TiAl3 (Cmmm), neutral Al vacancy (next to 10 Al and 2 Ti), 36-atom cell; rev-vdW-DF2; N(E) within ~0.4 eV of EF 0.540 states/eV per atom
ordered W0.5Mo0.5Se1.5Te0.5 (P3m1), Nb_Mo center (next to 6 Se), 1 out of 6; PBE0 (remark: doubtful); total magnetization of the cell 0.500 μ_B; largest local magnetic moment (spin contribution) 0.185 μ_B
NiFe (R-3m); LDA; calculated energy gap 0.00 eV
SnGe2SSe2 (P3m1); PBEsol; elastic stiffness constant C44 41.09 GPa; Voigt-Reuss-Hill Poisson ratio ν_VRH 0.234; aggregate compressional wave velocity VP 4.044 km s⁻¹; shear sound speed (polycrystalline) 2.384 km s⁻¹; Debye temperature from elastic wave velocities 278.9 K
Mo2Ta2CN3 (P3m1), neutral Mo_Ta center (next to 6 N), 32 atoms/cell; PBE; avg. 1NN radial relaxation around the defect (+ outward, − inward) -0.007 Å; largest host-atom relaxation distance 0.084 Å
VMoN2 (P-3m1); PBEsol; volume per atom 9.1 A^3/atom
α-PbO2-type TiO2, (010) surface, 8.2-Å-thick slab; PBEsol; surface energy per unit area 1.00 J/m2; vs lab value: TiO2 (rutile, P42/mnm): mean surface energy = 2.2 J/m² (calorimetry)
Na3I2Br (P-6m2), (11-20) surface, 4.3 Å film; PBE+D3(BJ); calculated energy gap 4.50 eV
FeSi-type PtAl, (001) surface, 7.4-Å-thick slab; MEAM (force field); surface energy per unit area 1.26 J/m2
ordered GaTe0.5Se0.5 (P3m1), 2D sheet, 2 monolayers; r2SCAN (remark: doubtful); CBM depth below vacuum 3.70 eV
InBP2 (R3m), (11-20) surface, 7.3-Å-thick slab; PBE; CBM depth below vacuum 4.28 eV
ordered Zr0.25Ti0.75O2 (Pm), neutral Ti_i center, 24 atoms/cell; r2SCAN; largest host-atom relaxation distance 0.397 Å
IrSe2 (C2/m); PET-OMat-S (machine-learned potential); volume per atom 20.0 A^3/atom; vs lab value: IrSe2 (Pnma): volume = 19.35 Å³/atom (diffraction)
HfTi5N6 (C2/m); MACE-MPA-0 (machine-learned potential); Voigt–Reuss–Hill shear modulus 150.4 GPa; Young's modulus E in the Hill approximation 376.2 GPa
Rh, (111) surface, 8.7-Å-thick slab; MEAM (force field); surface energy per unit area 2.60 J/m2
TiSSe (P63mc), 2D sheet, 2 monolayers; optB88-vdW; cleaving energy 0.38 J/m2
W4Mo3 (I4/mmm), (110) surface, 8.9-Å-thick slab; r2SCAN (remark: doubtful); N(E) within ~0.2 eV of EF 0.767 states/eV per atom
CsRbCl2 (P-3m1), (10-10) surface, 8.0 Å film; HSE06@PBE; E_vac − E_VBM 7.27 eV
ordered W0.5Mo0.5SSe (P3m1), P_S center (next to 3 Mo), -1.5% biaxial strain in the (0001) plane, 1/8 doping; PBE+D3(BJ); substitution energy 1.74 eV
LaNiBN (P4/nmm), (001) surface, 22.4 Å film; PBE; work function φ 2.18 eV
TiSiC2 (P63mc), neutral V_Ti center, 32 atoms/cell; PBE; avg. 1NN radial relaxation around the defect (+ outward, − inward) 0.100 Å; largest host-atom relaxation distance 0.201 Å
rhombohedral CdSnO3; PBEsol; electron effective mass 0.16 mₑ
SnGeO4 (Cmmm), neutral Ge vacancy, 24-atom cell, from the pure elements; PBEsol; ΔEf 11.79 eV
HfNiGe2 (Pmn21); PBEsol; formation enthalpy -0.43 eV/atom
ordered Ta0.25Nb0.75 (Fm-3m), neutral H_i center, supercell of 32 atoms, under tantalum-rich conditions; revPBE (remark: doubtful: it includes the strain energy of another functional's geometry); ΔEf -0.35 eV
ordered Mg0.5Zn0.5F2 (P-421m), (100) surface, 4.7-Å-thick slab; HSE06@PBE; calculated smallest valence-to-conduction band gap at the same k-point 7.090 eV
Zr2CN (Pmmm), B_N center, +3% (100) biaxial strain ({110} of the parent cubic lattice), 1 out of 8 replaced; LDA (remark: doubtful: it includes the strain energy of another functional's geometry); substitution energy 3.21 eV
IrNiSi2 (Pmn21), (100) surface, 7.0-Å-thick slab; vdW-DF-C09 (remark: doubtful: it includes the strain energy of another functional's geometry); surface energy per unit area 2.57 J/m2
RuCuAl4 (P4/mmm); PBE; bulk modulus K 107 GPa
ordered W0.5Mo0.5N (P3m1); r2SCAN; volume per atom 11.7 A^3/atom
Ge5Si (Imm2); PBEsol; volume per atom 22.4 A^3/atom
TiPtSi2 (Pmn21), (010) surface, 11.2-Å-thick slab; PET-OMat-S (machine-learned potential); surface energy per unit area 1.55 J/m2